DFT results

formula  space group  system  theory  remark  computed smallest direct gap [eV]  experimental value
octalithium stannate (Li8SnO6)  R-3  -  TASK  -  5.907  -
LuBiAl2O6  P4/mmm  at 2.5 GPa  HSE06@PBE  -  4.608  -
Al4P2AsSb  Pmm2  -  GW (G0W0 from PBE)  doubtful: the step to a band edge, which was taken from another method's bands, may not hold here  1.626  -
InSc4YN6  C2/m  under biaxial strain of +0.8% in the (001) plane  r²SCAN  -  1.836  -
AlGa6As6Sb  Cm  under biaxial strain of +0.8% in the (001) plane  HSE06@PBE  -  0.956  -
lead zirconate titanate 50/50 (Pb2ZrTiO6)  Pmm2  -  LAK  -  2.954  -
ZnPt3O6  Cmmm  -  AM05  -  0.267  -
BaAg2ZrTe4  Cmm2  +0.5% uniaxial strain along [010]  r²SCAN  -  1.814  -
PbSnAs2  R3m  -  PBE+D3(BJ)  doubtful: the gap is so narrow that the bands may be crossed or inverted  0.279  -
ZnMg3O4  I4/mmm  -  PBE+D3(BJ)  -  1.055  -
HfSiO4  Cmmm  -  GW (G0W0 from LDA)  -  3.974  -
GaAl2InAs3Sb  P1  -  SCAN  -  0.627  -
Si2As3PO14  P1  under biaxial strain of +2% in the (001) plane  HSE06@PBE  -  4.421  -
wurtzite magnesium telluride  -  under biaxial strain of +2.4% in the (0001) plane  PBE0@PBE  -  3.661  unstrained MgTe (β, wurtzite, P63mc): band gap = 3.49 eV (direct)
BiSbSeTe2  -  nanosheet  RPBE  -  1.070  -
NbTaO5  I4mm  -  HSE06@PBE  -  3.175  -
Ge11Si  P3m1  -  r2SCAN+D3(BJ)  -  0.551  -
InCsI2  P-3m1  -  GW (G0W0 from PBE)  -  3.889  -
TiHfSnPbO6  F-43m  -  vdW-DF2  -  2.345  -
Zn2CdSe3  P3m1  -  GW (G0W0 from PBE)  doubtful: differences from other cells or methods may come from unequal k-meshes, smearings or other settings  1.445  -
barium triselenide (BaSe3)  P-42_1m  -  GW (G0W0 from PBE)  -  1.966  smallest direct gap = 1.7 eV (powder, optical absorption edge)
PtK2C2  P-3m1  under biaxial strain of -2% in the (0001) plane  GGA-PBE  -  1.069  -
AlGaAs2  P3m1  at 2 gigapascals  PBE0@PBE  -  2.411  -
Ga2In2SSe3  P3m1  under biaxial strain of -2% in the (0001) plane  r2SCAN+D3(BJ)  -  1.188  -